Calculated properties

We ran DFT (PBEsol) on SrCa3O4 [C2/m] (remark: without LO-TO splitting) and found that its highest phonon wavenumber at q = 0 (without LO–TO splitting) is 465 1/cm.
Experimentally, Na3Sb (P63/mmc) has an ionisation energy of 3.1 eV (film, photoelectric threshold energy, photoemission threshold). When a (0001)-oriented Na3As-type sodium antimonide surface (9.5 Å slab) is calculated with HSE06@PBE, the ionization potential is 3.2 eV.
When a substitutional aluminum impurity at the germanium site (site 3 of 3) in ordered Ge$_{1.5}$Si$_{1.5}$N$_4$ [Pm, #6] (substitution level 1/6) is calculated with DFT (PBE), the substitution energy is -1.2 eV.
When As substituting for Ge in GeSi3 [P3m1] (under -1.5% of biaxial strain in the (0001) plane, 1 in 9) is calculated with DFT (PBE), the cell parameter a is 3.844 Å, the lattice parameter c is 6.486 Å, the ⟨d$_{NN}$⟩ (dopant site, 4-fold coordination) is 2.434 Å and the relative change in mean atomic volume is 0.116 %.
When a neutral vacancy on the germanium sublattice (site 2 of 5) in ordered Si$_{0.5}$Ge$_{0.5}$ [P1, #1] (30-site supercell, μ_Ge at the Ge-rich limit) is calculated with LAK (remark: doubtful: it includes the strain energy of another functional's geometry), the ΔE$_f$ is 3.2 eV.
When a (100)-oriented Cd$_3$SeS$_2$ surface [Imm2, #44] (10.4 Å slab) is calculated with HSE06@PBE, the ionization potential is 6.5 eV.
We ran DFT (PBEsol) on a substitutional indium impurity at the germanium site (4-fold site) in γ-germanium(IV) nitride (substitution level 1/12) and found that its substitution energy is 2.1 eV.
We ran DFT (PBE) on ordered W$_{0.75}$Mo$_{0.25}$O$_3$ [Pmm2, #25] and found that its cell parameter a is 5.342 Å, its unit-cell parameter b is 10.69 Å and its lattice parameter c is 4.030 Å.
When ZnSiPAs [Cc, #9] is calculated with PET-OMat-S (machine-learned potential), the bulk modulus B$_0$ is 76 GPa.
We ran PBEsol+D3(BJ) on a substitutional nitrogen impurity at the oxygen site (site 1 of 2) in Mg$_2$ZnO$_3$ [Immm, #71] (substitution level 1/15) (remark: doubtful: it includes the strain energy of another functional's geometry) and found that its substitution energy is 5.1 eV.
We ran DFT (r2SCAN) on a (100)-oriented Ga$_2$Ta$_3$ surface [P4/mbm, #127] (13.7 Å slab) and found that its work function φ is 4.4 eV.
When the (010) surface of LiCoF4 [P21/c] (7.2 Å film) is calculated with DFT (r2SCAN) (remark: not the ground state), the average nearest-neighbor distance ⟨d$_{NN}$⟩ is 1.835 Å, the height difference between the highest and lowest nuclei in the film is 6.545 Å and the shortest interatomic contact is 1.771 Å.
Experiment gives undoped CdPSe3 (R-3) a band gap of 2.29 eV. When a substitutional sulfur impurity at the phosphorus site in CdPSe$_3$ [R-3, #148] (doped with 12.5% sulfur) is calculated with r2SCAN+D3(BJ), the theoretical widest gap in the density of states around E$_F$ is 0.542 eV and the theoretical ε(lowest unoccupied) − ε(highest occupied) is 0.491 eV.
We ran hybrid DFT (HSE06) on an atomically thin sheet of molybdenum disulphide (MoS$_2$) and found that its E$_{vac}$ − E$_{CBM}$ is 4.2 eV.
When bulk Cd0.5Zn0.5Se (alloy, F-43m) is measured, the band gap is 2.1 eV (experimental value quoted from Adachi's 2009 compilation). When a (010)-oriented ordered Cd$_{0.5}$Zn$_{0.5}$Se surface [Pmc2$_1$, #26] (14.4 Å slab) is calculated with HSE06@PBE, the theoretical minimum vertical band gap is 2.086 eV.
Measurements on undoped KTa0.5Nb0.5O3 (alloy) find a band gap of 3.6 eV. When a substitutional tungsten impurity at the niobium site in K$_2$TaNbO$_6$ [P4/mmm, #123] (substitution level 1/4) is calculated with DFT (PBE), the theoretical widest gap in the density of states around E$_F$ is 1.411 eV and the theoretical ε(lowest unoccupied) − ε(highest occupied) is 0.000 eV.